Formula; Case; Method; Volume [Å³ per atom]; experiment
bcc strontium; (111) biaxial strain, ε = -0.75%; PET-OMAD-S (machine-learned potential); 50.3; unstrained Sr (Fm-3m): volume = 56.32 Å³/atom (diffraction)